{"formula": "rutile titanium dioxide", "xc": "Buckingham (force field)", "shear modulus (Hill average) [GPa]": 116.5, "Young's modulus (Hill average) [GPa]": 300.3, "Poisson's ratio (Hill average)": 0.289, "expt.": "shear modulus 115 GPa (rutile), Young's modulus 290 GPa (rutile), Poisson's ratio 0.28 (rutile)"}
{"formula": "Sr2ZrTiO6", "sg": "Amm2", "xc": "rigid-ion Morse (force field)", "remark": "doubtful", "shear modulus (Hill average) [GPa]": 101.4, "Young's modulus (Hill average) [GPa]": 254.9, "Poisson's ratio (Hill average)": 0.257, "longitudinal speed of sound in a polycrystal [km/s]": 7.781, "transverse speed of sound in a polycrystal [km/s]": 4.452, "elastic Debye temperature [K]": 621.3}
{"formula": "Cd5HgS3Se3", "sg": "P3m1", "xc": "DFT (PBEsol)", "shear modulus (Hill average) [GPa]": 16.14, "Young's modulus (Hill average) [GPa]": 44.17, "elastic constant C11 [GPa]": 82.82, "elastic constant C12 [GPa]": 44.82, "elastic constant C13 [GPa]": 40.13, "elastic constant C33 [GPa]": 88.81}
{"formula": "SnSi2", "sg": "P3m1", "xc": "DFT (PBEsol)", "shear modulus (Hill average) [GPa]": 40.93, "Young's modulus (Hill average) [GPa]": 102.4, "elastic constant C11 [GPa]": 124.6, "elastic constant C12 [GPa]": 41.55, "elastic constant C13 [GPa]": 34.95, "elastic constant C33 [GPa]": 143.9}
{"formula": "Ga2AlSb3", "sg": "I-4m2", "xc": "DFT (PBEsol)", "shear modulus (Hill average) [GPa]": 30.37, "Young's modulus (Hill average) [GPa]": 76.36, "elastic constant C11 [GPa]": 98.14, "elastic constant C12 [GPa]": 20.76, "elastic constant C13 [GPa]": 38.23}
{"formula": "SrAlP", "sg": "P4/nmm", "xc": "SevenNet-l3i5 (machine-learned potential)", "shear modulus (Hill average) [GPa]": 20.50, "Young's modulus (Hill average) [GPa]": 53.26, "elastic constant C11 [GPa]": 74.99, "elastic constant C12 [GPa]": 40.88, "elastic constant C13 [GPa]": 14.65, "elastic constant C33 [GPa]": 107.2}
{"formula": "Sr2HfPbO6", "sg": "Fm-3m", "xc": "DFT (PBE)", "shear modulus (Hill average) [GPa]": 71.43, "Young's modulus (Hill average) [GPa]": 182.7, "elastic constant C11 [GPa]": 264.4, "elastic constant C12 [GPa]": 74.13, "elastic constant C44 [GPa]": 58.88}
{"formula": "rutile GeO2", "sg": "P42/mnm", "xc": "rigid-ion Morse (force field)", "shear modulus (Hill average) [GPa]": 164.2, "Young's modulus (Hill average) [GPa]": 412.4, "elastic constant C11 [GPa]": 435.0, "elastic constant C12 [GPa]": 183.9, "elastic constant C13 [GPa]": 184.4, "elastic constant C33 [GPa]": 576.7, "expt.": "shear modulus 150 GPa (tetragonal, isotropic average), Young's modulus 378 GPa (tetragonal, isotropic average), C11 337.2 GPa (single crystal, ultrasonics), C12 188.2 GPa (single crystal, ultrasonics), C13 187.4 GPa (rutile structure, 298 K), C33 599.4 GPa (rutile structure, 298 K)"}
{"formula": "indium monosulfide (InS)", "sg": "P-6m2", "xc": "PBE+D3(BJ)", "shear modulus (Hill average) [GPa]": 16.55, "Young's modulus (Hill average) [GPa]": 41.81, "elastic constant C11 [GPa]": 74.20, "elastic constant C12 [GPa]": 26.46, "elastic constant C13 [GPa]": 13.57}
{"formula": "Ba2BiVO6", "sg": "Pm", "xc": "MACE-MPA-0 (machine-learned potential)", "shear modulus (Hill average) [GPa]": 21.35, "Young's modulus (Hill average) [GPa]": 56.88}
{"formula": "YLuSi2O7", "sg": "C2/c", "xc": "MACE-MPA-0 (machine-learned potential)", "shear modulus (Hill average) [GPa]": 63.69, "Young's modulus (Hill average) [GPa]": 166.5, "highest zone-centre vibration of the computed cell [cm⁻¹]": 1053, "energy relative to the C2 order [meV/atom]": 3.552, "Poisson's ratio (Hill average)": 0.307, "longitudinal speed of sound in a polycrystal [km/s]": 6.770}
{"formula": "InBAsSb", "sg": "R3m", "xc": "PET-MAD-S 1.6 (machine-learned potential)", "shear modulus (Hill average) [GPa]": 41.71, "Young's modulus (Hill average) [GPa]": 103.4, "elastic constant C11 [GPa]": 116.7, "elastic constant C12 [GPa]": 31.75, "elastic constant C13 [GPa]": 35.13, "elastic constant C33 [GPa]": 167.2}
{"formula": "alpha-tungsten trioxide", "sg": "P4/nmm", "xc": "optB88-vdW", "shear modulus (Hill average) [GPa]": 95.72, "Young's modulus (Hill average) [GPa]": 241.4, "elastic constant C11 [GPa]": 340.6, "elastic constant C12 [GPa]": 194.3, "elastic constant C13 [GPa]": 88.82}
{"formula": "Zr7V", "sg": "P-6m2", "xc": "PET-OMat-S (machine-learned potential)", "shear modulus (Hill average) [GPa]": 21.61, "Young's modulus (Hill average) [GPa]": 60.19, "elastic constant C11 [GPa]": 114.9, "elastic constant C12 [GPa]": 91.48, "elastic constant C13 [GPa]": 66.71, "elastic constant C33 [GPa]": 161.7}
{"formula": "hexagonal diamond silicon", "xc": "GFN1-xTB (tight binding)", "shear modulus (Hill average) [GPa]": 44.82, "Young's modulus (Hill average) [GPa]": 113.9, "elastic constant C11 [GPa]": 151.0, "elastic constant C12 [GPa]": 53.50, "elastic constant C13 [GPa]": 41.49, "expt.": "Si (Fd-3m): shear modulus 64.1 GPa, Young's modulus 160 GPa (298 K)"}
{"formula": "MgCd2ZnS4", "sg": "P3m1", "xc": "MACE-MPA-0+D3(BJ) (machine-learned potential)", "shear modulus (Hill average) [GPa]": 16.09, "Young's modulus (Hill average) [GPa]": 44.35, "elastic constant C11 [GPa]": 82.83, "elastic constant C12 [GPa]": 52.04, "elastic constant C13 [GPa]": 42.93, "elastic constant C33 [GPa]": 103.7}
{"formula": "HfWO5", "sg": "Pmma", "xc": "PET-MAD-S 1.6 (machine-learned potential)", "shear modulus (Hill average) [GPa]": 87.81, "Young's modulus (Hill average) [GPa]": 229.7, "Poisson's ratio (Hill average)": 0.308, "longitudinal speed of sound in a polycrystal [km/s]": 6.155, "transverse speed of sound in a polycrystal [km/s]": 3.241, "elastic Debye temperature [K]": 464.3}
{"formula": "2H-copper scandium oxide", "xc": "DFT (PBEsol)", "shear modulus (Hill average) [GPa]": 46.22, "Young's modulus (Hill average) [GPa]": 125.6, "elastic constant C33 [GPa]": 390.3, "elastic constant C44 [GPa]": 18.80, "transverse speed of sound in a polycrystal [km/s]": 3.161}
{"formula": "Hf3WC4", "sg": "R-3m", "xc": "SevenNet-0 (machine-learned potential)", "shear modulus (Hill average) [GPa]": 117.4, "Young's modulus (Hill average) [GPa]": 308.0, "elastic constant C11 [GPa]": 430.0, "elastic constant C12 [GPa]": 187.1, "elastic constant C13 [GPa]": 208.5, "elastic constant C33 [GPa]": 388.4}
{"formula": "spinel-type HgAl2Se4", "xc": "DFT (PBE)", "shear modulus (Hill average) [GPa]": 24.57, "Young's modulus (Hill average) [GPa]": 65.11, "elastic constant C11 [GPa]": 77.21, "elastic constant C12 [GPa]": 54.46, "elastic constant C44 [GPa]": 40.88}
{"formula": "L10 AuAg", "sg": "P4/mmm", "xc": "EAM (force field)", "shear modulus (Hill average) [GPa]": 34.50, "Young's modulus (Hill average) [GPa]": 95.48, "Poisson's ratio (Hill average)": 0.384, "longitudinal speed of sound in a polycrystal [km/s]": 3.481, "transverse speed of sound in a polycrystal [km/s]": 1.511, "elastic Debye temperature [K]": 198.6}
{"formula": "HfVC", "sg": "P3m1", "xc": "MACE-MPA-0 (machine-learned potential)", "shear modulus (Hill average) [GPa]": 63.49, "Young's modulus (Hill average) [GPa]": 166.9, "elastic constant C11 [GPa]": 277.4, "elastic constant C12 [GPa]": 75.77, "elastic constant C13 [GPa]": 86.51, "elastic constant C33 [GPa]": 296.5}
{"formula": "Ta2NbN3", "sg": "P63/mmc", "xc": "PET-OMat-S (machine-learned potential)", "shear modulus (Hill average) [GPa]": 180.4, "Young's modulus (Hill average) [GPa]": 455.0, "elastic constant C11 [GPa]": 495.9, "elastic constant C12 [GPa]": 207.0, "elastic constant C13 [GPa]": 199.6, "elastic constant C33 [GPa]": 676.4}
{"formula": "Nb2WMo", "sg": "Cmm2", "xc": "PET-MAD-S 1.6 (machine-learned potential)", "shear modulus (Hill average) [GPa]": 64.37, "Young's modulus (Hill average) [GPa]": 169.5, "Poisson's ratio (Hill average)": 0.317, "longitudinal speed of sound in a polycrystal [km/s]": 4.591, "transverse speed of sound in a polycrystal [km/s]": 2.377, "elastic Debye temperature [K]": 308.3}
{"formula": "Co2PdNiGe4", "sg": "Pm", "xc": "PET-OMat-S (machine-learned potential)", "shear modulus (Hill average) [GPa]": 53.77, "Young's modulus (Hill average) [GPa]": 142.8, "Poisson's ratio (Hill average)": 0.328, "longitudinal speed of sound in a polycrystal [km/s]": 5.006, "transverse speed of sound in a polycrystal [km/s]": 2.531, "elastic Debye temperature [K]": 349.0}
{"formula": "Mg5ZnSe6", "sg": "P4/mmm", "xc": "MACE-MPA-0 (machine-learned potential)", "shear modulus (Hill average) [GPa]": 40.91, "Young's modulus (Hill average) [GPa]": 100.8, "elastic constant C11 [GPa]": 120.7, "elastic constant C12 [GPa]": 33.95, "elastic constant C13 [GPa]": 36.00, "elastic constant C33 [GPa]": 109.6}
{"formula": "CdZn5STe5", "sg": "P3m1", "xc": "DFT (PBEsol)", "shear modulus (Hill average) [GPa]": 21.06, "Young's modulus (Hill average) [GPa]": 55.44, "elastic constant C11 [GPa]": 77.83, "elastic constant C12 [GPa]": 37.46, "elastic constant C13 [GPa]": 30.56}
{"formula": "MgZnCl4", "sg": "P2/m", "xc": "PBE+D3(BJ)", "shear modulus (Hill average) [GPa]": 12.48, "Young's modulus (Hill average) [GPa]": 31.89, "Poisson's ratio (Hill average)": 0.278}
{"formula": "CoPd2Ni", "sg": "P2/m", "xc": "EAM (force field)", "shear modulus (Hill average) [GPa]": 56.21, "Young's modulus (Hill average) [GPa]": 152.2, "Poisson's ratio (Hill average)": 0.353, "longitudinal speed of sound in a polycrystal [km/s]": 4.886, "transverse speed of sound in a polycrystal [km/s]": 2.326, "elastic Debye temperature [K]": 329.6}
{"formula": "ScCu2AlO4", "sg": "P-3m1", "xc": "DFT (PBE)", "shear modulus (Hill average) [GPa]": 54.53, "Young's modulus (Hill average) [GPa]": 145.5, "elastic constant C11 [GPa]": 214.5, "elastic constant C12 [GPa]": 74.84, "elastic constant C13 [GPa]": 94.68}
{"formula": "NbMo", "sg": "Pm-3m", "xc": "PET-OMat-S (machine-learned potential)", "shear modulus (Hill average) [GPa]": 55.77, "Young's modulus (Hill average) [GPa]": 153.8, "energy relative to the Cmm2 structure [meV/atom]": -46.68, "Poisson's ratio (Hill average)": 0.379, "longitudinal speed of sound in a polycrystal [km/s]": 5.551, "transverse speed of sound in a polycrystal [km/s]": 2.454}
{"formula": "B20 RhSi", "sg": "P213", "xc": "DFT-LDA", "shear modulus (Hill average) [GPa]": 97.66, "Young's modulus (Hill average) [GPa]": 260.3, "elastic constant C11 [GPa]": 377.7, "elastic constant C12 [GPa]": 199.7, "elastic constant C44 [GPa]": 103.9, "Poisson's ratio (Hill average)": 0.333}